First-principles data

[r²SCAN+D3(BJ)] Zr2VS2Se4 (P3m1, No. 156): ρ_calc = 4.945 g cm⁻³, average nearest-neighbour interatomic distance = 2.588 Å, length of lattice vector a = 3.642 Å, unit-cell parameter c = 17.94 Å, mean bond length between the V site and its 6 nearest neighbours = 2.546 Å
[r²SCAN] Li8Ag (I4/mmm, No. 139): ρ_calc = 1.649 g cm⁻³, average nearest-neighbour interatomic distance = 2.816 Å, length of lattice vector a = 8.793 Å, unit-cell parameter c = 4.256 Å, mean bond length between the Li site and its 12 nearest neighbours = 2.969 Å
[r²SCAN] ZrHfSi (I4/mmm, No. 139): ρ_calc = 8.592 g cm⁻³, average nearest-neighbour interatomic distance = 2.780 Å, length of lattice vector a = 3.904 Å, unit-cell parameter c = 15.10 Å, mean bond length between the Hf site and its 8 nearest neighbours = 2.797 Å
[HSE06+D3] ZrTeFI (R3m, No. 160), R3m ordered phase, 55% dissimilar pairs: ρ_calc = 5.978 g cm⁻³, average nearest-neighbour interatomic distance = 2.622 Å, length of lattice vector a = 7.866 Å, unit-cell parameter c = 22.69 Å
[r²SCAN] rock-salt SiC (Fm-3m): ρ_calc = 4.076 g cm⁻³, average nearest-neighbour interatomic distance = 2.014 Å, length of lattice vector a = 4.028 Å, shortest Si nearest-neighbor distance = 2.014 Å [expt.: SiC (4-layer polytype, P63mc): density = 3.21 g/cm³ (ceramic, sintered, mixed 4H/6H, powder with 0.6 wt% O)]
[GGA-PBEsol] CuCdZn5O7 (R3m): ρ_calc = 5.936 g cm⁻³, average nearest-neighbour interatomic distance = 1.983 Å, length of lattice vector a = 3.245 Å, unit-cell parameter c = 56.59 Å, mean bond length between the Cu site and its 4 nearest neighbours = 1.956 Å
[r²SCAN] Y2TeS (R-3m): ρ_calc = 5.590 g cm⁻³, average nearest-neighbour interatomic distance = 2.842 Å, length of lattice vector a = 4.091 Å, unit-cell parameter c = 20.75 Å, shortest Y nearest-neighbor distance = 2.745 Å
[HSE] Zn4SnTe4Se (Cm): ρ_calc = 5.338 g cm⁻³, average nearest-neighbour interatomic distance = 2.619 Å, length of lattice vector a = 22.74 Å, unit-cell parameter b = 4.281 Å, unit-cell parameter c = 6.293 Å, angle between the a and c axes of the conventional cell = 100.0 degrees
[r²SCAN] Ir6CdAl5 (Cmmm): ρ_calc = 13.87 g cm⁻³, average nearest-neighbour interatomic distance = 2.580 Å, length of lattice vector a = 4.280 Å, unit-cell parameter b = 12.86 Å, unit-cell parameter c = 6.092 Å, mean bond length between the Cd site and its 8 nearest neighbours = 2.692 Å
[GGA-PBEsol] La2WO6 (C2/m, No. 12): ρ_calc = 7.215 g cm⁻³, average nearest-neighbour interatomic distance = 2.075 Å, length of lattice vector a = 16.27 Å, unit-cell parameter b = 3.863 Å, unit-cell parameter c = 8.318 Å, angle between the a and c axes of the conventional cell = 100.9 degrees
[r²SCAN] Al2B2NAs3 (Amm2): ρ_calc = 4.235 g cm⁻³, average nearest-neighbour interatomic distance = 1.992 Å, length of lattice vector a = 3.448 Å, unit-cell parameter b = 7.000 Å, unit-cell parameter c = 10.21 Å, avg. 1NN shell distance (Al site) = 1.908 Å
[HSE] Rb2PdH6 (Fm-3m, No. 225), biaxially strained by -0.5% in the (001) plane: ρ_calc = 2.998 g cm⁻³, average nearest-neighbour interatomic distance = 1.944 Å, minimum distance from Pd to its nearest neighbors = 1.624 Å, maximum distance from Pd to its first-shell neighbors = 1.624 Å, (001) out-of-plane strain = 0.394 %
[r²SCAN] Ru4Cu (I4/m, No. 87): ρ_calc = 11.69 g cm⁻³, average nearest-neighbour interatomic distance = 2.632 Å, length of lattice vector a = 5.970 Å, unit-cell parameter c = 3.728 Å, mean bond length between the Ru site and its 12 nearest neighbours = 2.659 Å
[HSE] Na2H2Te (C2/c, No. 15): ρ_calc = 2.896 g cm⁻³, average nearest-neighbour interatomic distance = 2.132 Å, length of lattice vector a = 9.142 Å, unit-cell parameter b = 5.192 Å, unit-cell parameter c = 9.058 Å, angle between the a and c axes of the conventional cell = 110.5 degrees
[r²SCAN] Na2ZnSnS4 (I-42m, No. 121): ρ_calc = 3.014 g cm⁻³, average nearest-neighbour interatomic distance = 2.455 Å, length of lattice vector a = 5.470 Å, unit-cell parameter c = 13.19 Å, mean bond length between the Na site and its 4 nearest neighbours = 2.711 Å
[GGA-PBEsol] UNiAs2 (P4/nmm) (remark: not the ground state): ρ_calc = 10.88 g cm⁻³, average nearest-neighbour interatomic distance = 2.619 Å, length of lattice vector a = 3.903 Å, unit-cell parameter c = 8.944 Å, mean bond length between the Ni site and its 4 nearest neighbours = 2.415 Å
[r²SCAN] Pb2Sc2O5 (C2/m, No. 12): ρ_calc = 6.890 g cm⁻³, average nearest-neighbour interatomic distance = 2.101 Å, length of lattice vector a = 11.69 Å, unit-cell parameter b = 4.148 Å, unit-cell parameter c = 5.995 Å, angle between the a and c axes of the conventional cell = 104.4 degrees
[r²SCAN] SrCaAu2In8 (Pmm2, No. 25): ρ_calc = 7.748 g cm⁻³, average nearest-neighbour interatomic distance = 2.941 Å, length of lattice vector a = 4.645 Å, unit-cell parameter b = 7.982 Å, unit-cell parameter c = 8.325 Å, mean bond length between the Au site and its 9 nearest neighbours = 3.055 Å
[r²SCAN] Cu4In3 (I4/mmm, No. 139): ρ_calc = 8.657 g cm⁻³, average nearest-neighbour interatomic distance = 2.627 Å, length of lattice vector a = 3.229 Å, unit-cell parameter c = 22.02 Å, mean bond length between the Cu site and its 10 nearest neighbours = 2.730 Å
[GGA-PBEsol] ordered Sc0.5Al0.5N (C2/m, No. 12): ρ_calc = 4.212 g cm⁻³, average nearest-neighbour interatomic distance = 2.094 Å, length of lattice vector a = 10.04 Å, unit-cell parameter b = 3.024 Å, unit-cell parameter c = 5.266 Å, angle between the a and c axes of the conventional cell = 99.47 degrees
[GGA-PBEsol] SnAl2O4 (Cmcm, No. 63): ρ_calc = 5.348 g cm⁻³, average nearest-neighbour interatomic distance = 1.986 Å, length of lattice vector a = 2.989 Å, unit-cell parameter b = 9.892 Å, unit-cell parameter c = 9.940 Å, mean bond length between the Sn site and its 6 nearest neighbours = 2.496 Å
[r²SCAN] HfSnMo2O10 (P-1, No. 2): ρ_calc = 4.832 g cm⁻³, average nearest-neighbour interatomic distance = 1.813 Å, length of lattice vector a = 5.754 Å, unit-cell parameter b = 5.782 Å, unit-cell parameter c = 7.638 Å, mean bond length between the Sn site and its 6 nearest neighbours = 2.072 Å
[r²SCAN] MoAu3 (R-3m, No. 166): ρ_calc = 16.83 g cm⁻³, average nearest-neighbour interatomic distance = 2.843 Å, length of lattice vector a = 2.865 Å, unit-cell parameter c = 28.59 Å, mean bond length between the Au site and its 12 nearest neighbours = 2.894 Å
[GGA-PBEsol] Mg2CoAs2O8 (P-1, No. 2): ρ_calc = 4.061 g cm⁻³, average nearest-neighbour interatomic distance = 1.769 Å, length of lattice vector a = 5.130 Å, unit-cell parameter b = 5.299 Å, unit-cell parameter c = 6.640 Å, mean bond length between the Co site and its 4 nearest neighbours = 1.992 Å
[rVV10] C14H10Br4FeS9 (P-1, No. 2), P = 4 GPa: ρ_calc = 2.757 g cm⁻³, average nearest-neighbour interatomic distance = 1.474 Å, minimum distance from Fe to its nearest neighbors = 2.321 Å, maximum distance from Fe to its first-shell neighbors = 2.345 Å, volume strain ε_V = -14.94 %
[GGA-PBEsol] Gd2O2Te (I4/mmm, No. 139): ρ_calc = 8.227 g cm⁻³, average nearest-neighbour interatomic distance = 2.489 Å, length of lattice vector a = 3.923 Å, unit-cell parameter c = 12.44 Å, mean bond length between the Gd site and its 4 nearest neighbours = 2.257 Å [expt.: a = 3.96, c = 12.547 Å (powder X-ray diffraction)]
[GGA-PBEsol] U2Cu4Bi5 (I4/mmm, No. 139) (remark: not the ground state): ρ_calc = 12.07 g cm⁻³, average nearest-neighbour interatomic distance = 2.853 Å, length of lattice vector a = 4.492 Å, unit-cell parameter c = 24.20 Å, avg. 1NN shell distance (Bi site) = 2.995 Å
[GGA-PBEsol] Sr2ScTaO6 (P4/mmm, No. 123): ρ_calc = 6.248 g cm⁻³, average nearest-neighbour interatomic distance = 2.129 Å, length of lattice vector a = 4.029 Å, unit-cell parameter c = 8.141 Å, mean bond length between the Sr site and its 12 nearest neighbours = 2.869 Å
[r²SCAN] SrCu2SiSe4 (I222, No. 23): ρ_calc = 4.920 g cm⁻³, average nearest-neighbour interatomic distance = 2.422 Å, length of lattice vector a = 6.504 Å, unit-cell parameter b = 7.224 Å, unit-cell parameter c = 8.025 Å, mean bond length between the Se site and its 2 nearest neighbours = 2.309 Å
[GGA-PBEsol] LuAgSSe (C2/m, No. 12): ρ_calc = 7.134 g cm⁻³, average nearest-neighbour interatomic distance = 2.574 Å, length of lattice vector a = 14.98 Å, unit-cell parameter b = 3.961 Å, unit-cell parameter c = 6.841 Å, angle between the a and c axes of the conventional cell = 115.4 degrees
[r²SCAN] Hf3As4 (C2/m): ρ_calc = 8.936 g cm⁻³, average nearest-neighbour interatomic distance = 2.654 Å, length of lattice vector a = 12.70 Å, unit-cell parameter b = 3.789 Å, unit-cell parameter c = 6.581 Å, angle between the a and c axes of the conventional cell = 101.4 degrees
[r²SCAN] Zr2PtPd3Si4 (P-4m2, No. 115): ρ_calc = 8.385 g cm⁻³, average nearest-neighbour interatomic distance = 2.494 Å, length of lattice vector a = 3.891 Å, unit-cell parameter c = 10.58 Å, avg. 1NN shell distance (Pd site) = 2.426 Å